{"compound": "Al3 Ir2 Mn1", "space_group": "P4/mmm", "method": "optB86b-vdW", "remark": "doubtful: it includes the strain energy of another functional's geometry", "E_f [eV per atom]": -0.71}
{"compound": "V2AlC MAX phase", "space_group": "P63/mmc", "method": "HSE06", "remark": "doubtful: it includes the strain energy of another functional's geometry", "E_f [eV per atom]": -0.65, "measured": "formation enthalpy -188 kJ/mol (give or take 0.037, at 298 K, from a reaction's equilibrium temperature)"}
{"compound": "Fe1 Mn1 Ni5 Pd1", "space_group": "Amm2", "method": "GGA-PBEsol", "E_f [eV per atom]": -0.07}
{"compound": "Al4 Co3 Pt1", "space_group": "Im-3m", "method": "MACE-MPA-0 (machine-learned potential)", "E_f [eV per atom]": -0.67}
{"compound": "Al2 La1 Y1", "space_group": "Fm-3m", "method": "PET-OMat-S (machine-learned potential)", "E_f [eV per atom]": -0.39}
{"compound": "SnW2O8", "space_group": "P-3m1", "method": "r²SCAN+D3(BJ)", "E_f [eV per atom]": -2.10}
{"compound": "Be2 Cd1 S3", "space_group": "Cc", "method": "PET-MAD-S 1.6 (machine-learned potential)", "E_f [eV per atom]": -1.07}
{"compound": "Ba2 Fe1 Se6 Sr1", "space_group": "I4/m", "method": "r²SCAN", "E_f [eV per atom]": -1.42}
{"compound": "Cu1 Ga2 Ti1", "space_group": "Cmcm", "method": "r²SCAN+SOC", "E_f [eV per atom]": -0.30}
{"compound": "C3 P1 Ta4", "space_group": "R-3m", "method": "HSE06", "E_f [eV per atom]": -0.70}
{"compound": "Ba1 Cd2 Rh3", "space_group": "P6/mmm", "method": "rev-vdW-DF2", "remark": "doubtful: it includes the strain energy of another functional's geometry", "E_f [eV per atom]": -0.02}
{"compound": "La1 Li5", "space_group": "F-43m", "method": "r²SCAN", "E_f [eV per atom]": 0.07}
{"compound": "Eu1 H1 O1", "space_group": "R-3m", "method": "GGA-PBEsol", "E_f [eV per atom]": -1.93}
{"compound": "Fe1 Ge1 Ir2", "space_group": "Fm-3m", "method": "GGA-PBEsol", "E_f [eV per atom]": 0.01}
{"compound": "Na2ScCrO4", "space_group": "P2/m", "method": "r²SCAN", "E_f [eV per atom]": -2.71}
{"compound": "Ge1 Pb4 Se3 Te2", "space_group": "R-3m", "method": "HSE06", "E_f [eV per atom]": -0.43}
{"compound": "Cl1 O1 Sb1", "space_group": "P4/nmm", "method": "SevenNet-l3i5 (machine-learned potential)", "remark": "doubtful: it relaxed to a cell whose proportions differ from the given one's by over 8%", "E_f [eV per atom]": -1.15, "measured": "Cl1 O1 Sb1 (P21/c): formation enthalpy -374 kJ/mol"}
{"compound": "Co3 Ir1 Sb4 Ti4", "space_group": "P-43m", "method": "r²SCAN", "E_f [eV per atom]": -0.73}
{"compound": "Ca1 Ir3 Rh1 Sr1", "space_group": "R-3m", "system": "R-3m order with 75% unlike pairs", "method": "GGA-PBEsol", "E_f [eV per atom]": -0.31}
{"compound": "Ag1 Br5 Mg2", "space_group": "Cmcm", "method": "vdW-DF2", "E_f [eV per atom]": -1.44}
{"compound": "Co1 Hf3 Sb2 Sc3", "space_group": "P-62m", "method": "PET-OMat-S (machine-learned potential)", "E_f [eV per atom]": -0.57}
{"compound": "Mo1 Nb1", "space_group": "Cmmm", "method": "HSE06", "remark": "doubtful: it includes the strain energy of another functional's geometry", "E_f [eV per atom]": -0.09}
{"compound": "RuAl2", "space_group": "Cmcm", "method": "HSE06", "E_f [eV per atom]": -0.79}
{"compound": "ordered Mg0.5Zn0.5O", "space_group": "R-3m", "method": "MACE-MPA-0+D3(BJ) (machine-learned potential)", "E_f [eV per atom]": -2.23}